Computed values

r²SCAN+U gives Y2V2O7 [#2] (remark: the magnetic order is undecided) a net magnetic moment of 0.18 μB/atom. r²SCAN predicts that Li2MgZrO4 [#119] has a net magnetic moment of 0.00 μB/atom. r²SCAN predicts that D022 TaNi3 has a shear modulus of 104 GPa and a Young's modulus of 274 GPa. HSE06 predicts that GaGe2Sb [#122] has a computed band gap of 0.41 eV. As measured, CaNiGe2O6 (C2/c) has an ordered moment of 2.09 μB (for Ni, 1.4 K, neutron powder diffraction). r²SCAN+U predicts that clinopyroxene CaNiGe2O6 has a largest atomic moment of 1.72 μB, a magnetisation of 0.00 T and a lead of parallel spins over the best other order of -3 meV per magnetic atom. HSE06, with r²SCAN's spin-orbit correction gives In2TeS2 [#109] a computed band gap in the cell of 2.40 eV. r²SCAN gives Cu2GaBS4 [#82] a density of 4.29 g/cm³, an energy above competing phases of 9 meV/atom and a cohesive energy of 4.15 eV/atom. r²SCAN gives Fe5Al4 [I4/mmm] a shear modulus of 61 GPa and a Young's modulus of 159 GPa.